Calculations on jadarite NaLiHSiB3O8 with PBE0 yield a K_0 of 56 GPa. Calculations on Be3Mn4Si3O12S [P-43n, no. 218] with vdW-DF-cx (remark: in its own antiferromagnetic order) yield a total magnetic moment per atom of 0.00 μB/atom. With vdW-DF2, we obtain for EuCdGeS4 [Ama2, no. 40] an atomic volume of 26.2 Å³ per atom. Calculations on defect chalcopyrite ZnGa2S4 [I-4] (on the r2SCAN structure) with B3LYP yield a calculated E_g (direct) of 3.80 eV. With SCAN, we obtain for rock-salt caesium hydride a calculated E_g (direct) of 2.64 eV. When it is measured, the band gap is 4.4 eV (at zero pressure). Calculations on KInSe2 [C2/c, no. 15] (at the r2SCAN+rVV10 geometry) with an optimally tuned hybrid with spin-orbit coupling yield a calculated E_gap of 3.18 eV. Experimentally, KInSe2 (C2/c) has an optical gap of 2.71 eV (at an unstated temperature, from a Tauc plot of absorption, on a film). With DFT (PBEsol), we obtain for lithium nitrate [R-3c, no. 167] an a of 4.690 angstrom and a unit-cell edge length c of 14.977 angstrom. In the lab, LiNO3 (R-3c) shows a = 4.692, c = 15.206 Å (calcite type (NaNO3 structure), hexagonal cell, 293 K). With BLYP, we obtain for boron subphosphide [R-3m, no. 166] an a of 6.026 angstrom and a unit-cell edge length c of 11.940 angstrom. Measurements on B6P (R-3m) find a = 5.984, c = 11.85 Å (rhombohedral, hexagonal axes). Calculations on hcp elemental ruthenium [P6_3/mmc, no. 194] with MS2 yield a shear modulus (isotropic average) of 218 GPa, an isotropic Young's modulus of 542 GPa, an effective isotropic Poisson ratio of 0.243, an elastic constant C11 of 634 GPa, an elastic constant C12 of 206 GPa and an elastic constant C13 of 192 GPa. Experimentally, it has a shear modulus of 172 GPa, a Young's modulus of 422 GPa (hcp), a Poisson's ratio of 0.25 (hcp, 298 K, annealed), a C11 of 576.3 GPa (hexagonal, single crystal, 293 K, ultrasonic), a C12 of 187.8 GPa (hcp, single crystal, 298 K, adiabatic) and a C13 of 167.4 GPa (hexagonal, single crystal, 293 K, ultrasonic). With revPBE+D3, we obtain for rock-salt yttrium monosulphide [Fm-3m, no. 225] a shear modulus (isotropic average) of 48.3 GPa, an isotropic Young's modulus of 126 GPa, an effective isotropic Poisson ratio of 0.298, an elastic constant C11 of 272 GPa, an elastic constant C12 of 19.8 GPa and an elastic constant C13 of 19.8 GPa. Measurements on it find a shear modulus of 48.88 GPa (NaCl type, polycrystal), a Young's modulus of 125.5 GPa (single crystal, isotropic average of ultrasonic single-crystal elastic constants), a Poisson's ratio of 0.284 (single crystal, isotropic average of ultrasonic single-crystal elastic constants), a C11 of 250 GPa and a C12 of 20 GPa. Calculations on tetragonal SrC2 [I4/mmm] with vdW-DF-cx yield an E_form of -0.03 eV per atom. Experiment gives it a formation enthalpy of -18 kcal/mol (298 K). Calculations on chalcopyrite-type zinc tin antimonide with revPBE+D3 yield an atomic volume of 30.8 Å³ per atom. With HSE06+D3, we obtain for kagome Fe3Sn2 a total magnetic moment per atom of 1.65 μB/atom. Experimentally, it has a net moment of 1.26 μB/atom (roughly, at 5 K, by magnetometry, on a single crystal). With HSEsol, we obtain for FeSi-type osmium monosilicide an atomic volume of 13.1 Å³ per atom. In experiments on it, the volume is 13.22 Å³/atom (diffraction). Calculations on yttrium nickel borocarbide [I4/mmm, no. 139] with revTPSS yield a shear modulus (isotropic average) of 80.7 GPa, an isotropic Young's modulus of 213 GPa, an effective isotropic Poisson ratio of 0.320, an elastic constant C11 of 299 GPa, an elastic constant C12 of 151 GPa and an elastic constant C13 of 149 GPa. When it is measured, the C11 is 284 GPa (300 K, time of flight), the C12 is 145 GPa (300 K, time of flight) and the C13 is 125 GPa (single crystal, 300 K, resonant ultrasound spectroscopy). Calculations on cristobalite-type boron orthophosphate with r²SCANh yield a calculated E_gap of 9.30 eV. With revPBE, we obtain for Li2EuGeS4 [I-42m, no. 121] an atomic volume of 21.6 Å³ per atom. Calculations on calcite-type iron(II) carbonate with DFT (PBE) yield a K_0 of 107 GPa. Measurements on it find a bulk modulus of 117 GPa (calcite structure, powder, 300 K, high-pressure XRD). Calculations on SrAuSi3 [I4mm, no. 107] with r²SCAN+rVV10 yield a longitudinal sound velocity of 4.96 km/s, a transverse sound velocity of 2.74 km/s and a Debye characteristic temperature of 338 K. Measurements on it find a Debye temperature of 410 K (polycrystal, calorimetric, low-temperature specific heat). With r²SCAN0, we obtain for alpha-PbAlO(BO3) a K_0 of 94 GPa. Calculations on cementite (triiron carbide) with revTPSS yield an E_form of 0.01 eV per atom. In the lab, it shows a formation enthalpy of 19 kJ/mol (powder, high-temperature reaction calorimetry). Calculations on BaMn2Sb2 [I4/mmm, no. 139] with B3LYP yield a calculated E_g (direct) of 1.75 eV. Experiment gives it a band gap of 0.41 eV (tetragonal ThCr2Si2-type, four-probe electrical resistivity). Calculations on europium [Im-3m, no. 229] with PBE+D3 yield an a of 4.271 angstrom. With LAK, we obtain for zinc-blende copper monobromide an a of 5.779 angstrom. Measurements on it find a = 5.691 Å (zincblende). With PBE+D3, we obtain for zircon-type ytterbium(III) phosphate a total magnetic moment per atom of 0.17 μB/atom. With DFT (PBEsol), we obtain for NZP-type RbTi2(PO4)3 an E_form of -2.64 eV per atom. With HSEsol, we obtain for 7M-calcium pyrotantalate an E_form of -3.21 eV per atom. Calculations on OsO2 [P42/mnm] with DFT (PBEsol) yield a calculated E_gap of 0.00 eV. Calculations on LuCo3B2 [P6/mmm] with RPBE yield an E_form of -0.48 eV per atom. Calculations on RbPb2Cl5 [P2_1/c, no. 14] with r²SCAN0 yield an a of 8.996 angstrom, a unit cell dimension b of 8.062 angstrom, a unit-cell edge length c of 12.600 angstrom and an angle between the a and c axes of 90.18 deg. Calculations on zircon-type dysprosium orthovanadate with DFT (PBEsol) yield an E_form of -3.11 eV per atom. With HSE06+D3, we obtain for iron thiophosphate [C2/m, no. 12] (remark: D3 may have made this false) an atomic volume of 18.7 Å³ per atom. When it is measured, the volume is 19.57 Å³/atom (diffraction).